Compound, Space group, System, Functional, Remark, Cell volume per atom [Å3/atom], lab value
TiMnRhGe (titanium manganese rhodium germanide), F-43m, -, HSE06, -, 13, -
Sn7PbO12 (tin lead oxide), P1, -, r²SCAN, -, 14, -
In3AlAs3Sb, Pmm2, at 2 GPa, N12-SX, -, 27, -
BaMg2N2 (barium magnesium nitride), P-3m1, -, mBEEF, -, 16, -
NbV3Se10, P1, -, PBEsol, -, 20, -
intermetallic TaCu2Al, Cmmm, -, HSE06, -, 14, -
ordered Sn0.5Si0.5O2, Cmmm, 5 GPa, r²SCAN, -, 10, -
intermetallic Rb2LiBi, Cmcm, -2% (001) biaxial strain, LDA, -, 37, -
Sn2GePb5, Cmm2, +3% (001) biaxial strain, HSE03, -, 39, -
CsCuO2 (cesium copper oxide), Cmcm, -, TM, -, 22, volume 21.59 Å³/atom (diffraction)
Hg3Sn2Se2Te3, R3m, -, r²SCAN+rVV10, -, 27, -
SnMgSe2 (tin magnesium selenide), P6_3mc, +0.8% strain applied along the [1-100] axis, rVV10, -, 29, -
intermetallic TaPt, Pmma, +1% strain applied along the [001] axis, MACE-MPA-0 (machine-learned potential), -, 16, -
α-SrSiO3, C2/c, +1.2% biaxial strain in the (001) plane, MACE-MPA-0 (machine-learned potential), -, 16, "unstrained SrSiO3 (C2/c): volume 14.87 Å³/atom (293 K, diffraction)"
Sc3N2 (scandium nitride), R-3m, -, LDA, -, 14, -
ordered In0.25Al0.75Te, P6_3mc, -, HSE06+D3(BJ), -, 30, -
intermetallic La6Tl4AlGa, C2/m, -, PBEsol, doubtful: it relaxed to a cell whose proportions differ from the given one's by over 8%, 29, -
MgNiO2, P4/mmm, -, rigid-ion Morse (force field), -, 9, -
K4Pb2Bi3Sb (potassium lead bismuth antimonide), Cm, -, r²SCAN, -, 43, -
ZnCdCu4O6 (zinc cadmium copper oxide), Pmm2, -, LDA, -, 10, -
Cd3Zn2SSe4, Imm2, +1.5% (001) biaxial strain, vdW-DF2, -, 29, -
ordered PbS0.2Te0.8, C2/m, -, rSCAN, -, 33, -
intermetallic CaTaIr2Al, I-4m2, -, r²SCAN+D3(BJ), -, 19, -
CaZrSb2 (calcium zirconium antimonide), R3m, -, MS0, -, 29, -